t-ZrO2 by HSE06@PBE => calculated max. energy gap near EF 6.090 eV, calculated occupied-unoccupied gap 6.090 eV; vs experiment: band gap = 5.8 eV (tetragonal)
fergusonite YNbO4 (space group C2/c) by HSE06@PBE => calculated max. energy gap near EF 5.653 eV, calculated occupied-unoccupied gap 5.653 eV; vs experiment: band gap = 4.56 eV (monoclinic fergusonite, powder, 300 K, diffuse reflectance)
InGa2PSb2 (space group Imm2), neutral Sb-on-Ga antisite (next to 2 P and 2 Sb), 30-atom cell by r2SCAN => calculated max. energy gap near EF 0.590 eV, calculated occupied-unoccupied gap 0.590 eV
CsRbFCl (space group P4mm), neutral Cl-site vacancy, supercell of 32 atoms by PBE0 => calculated max. energy gap near EF 4.835 eV, calculated occupied-unoccupied gap 1.325 eV, net μ_spin per cell 1 Bohr magnetons, largest atomic spin magnetic moment 0.013 Bohr magnetons
Al5BN6 (space group R3), Ge atom occupying a B lattice site, substitution level 1/4 by HSE06@PBE => calculated max. energy gap near EF 3.271 eV, calculated occupied-unoccupied gap 1.165 eV, net μ_spin per cell 1 Bohr magnetons, largest atomic spin magnetic moment 0.168 Bohr magnetons
MgAl2S2Se2 (space group R-3m), under -2.4% of biaxial strain in the (0001) plane (on the ordered crystal's own axes) by PBE+D3(BJ) => calculated max. energy gap near EF 2.249 eV, calculated occupied-unoccupied gap 2.249 eV
Lu2TaNbO8 (space group P2), neutral Ta-on-Lu antisite (site 1 of 2), 24-atom cell by r2SCAN0 => calculated max. energy gap near EF 3.708 eV, calculated occupied-unoccupied gap 1.558 eV, net μ_spin per cell 2 Bohr magnetons, largest atomic spin magnetic moment 0.375 Bohr magnetons
matlockite-type BiOBr, neutral Br-site vacancy, supercell of 24 atoms by LDA => calculated max. energy gap near EF 1.884 eV, calculated occupied-unoccupied gap 0.000 eV; vs experiment: undoped BiOBr (P4/nmm): band gap = 2.8 eV
Zn2SiO4 (space group I-42d), Sb substituting for Si, 1 in 4 by r2SCAN (remark: doubtful: the moment doesn't fit the electron count, so bands are partly filled on this k-mesh) => calculated max. energy gap near EF 1.944 eV, calculated occupied-unoccupied gap 0.000 eV; vs experiment: undoped Zn2SiO4 (willemite, R-3): band gap = 5.4 eV
Mg3Cd2ZnSe6 (space group Cm) by PBEsol => calculated max. energy gap near EF 1.440 eV, calculated occupied-unoccupied gap 1.440 eV
Ge3Si3N8 (space group Pm), neutral Ge vacancy (site 2 of 3), 28-atom cell by optB86b-vdW (remark: doubtful: the moment doesn't fit the electron count, so bands are partly filled on this k-mesh) => calculated max. energy gap near EF 2.648 eV, calculated occupied-unoccupied gap 0.000 eV
CoSbS (space group P2_13), neutral S-site vacancy, supercell of 24 atoms by MS2 => calculated max. energy gap near EF 0.442 eV, calculated occupied-unoccupied gap 0.442 eV; vs experiment: undoped CoSbS (pararammelsbergite type, Pbca): band gap = 0.5 eV (thermal gap, from data above 600 K, resistivity vs temperature)
α-NaCoO2 by LDA+U => calculated max. energy gap near EF 1.675 eV, calculated occupied-unoccupied gap 1.675 eV
Mg2Zn5O7 (space group R3m) by HSE06@PBE => calculated max. energy gap near EF 2.797 eV, calculated occupied-unoccupied gap 2.797 eV
SnC (space group P6_3mc) by r2SCAN => calculated max. energy gap near EF 1.145 eV, calculated occupied-unoccupied gap 1.145 eV
ScTaO4 (space group I41md), Ti substituting for Ta, 1 in 6 by PBEsol => calculated max. energy gap near EF 3.006 eV, calculated occupied-unoccupied gap 0.000 eV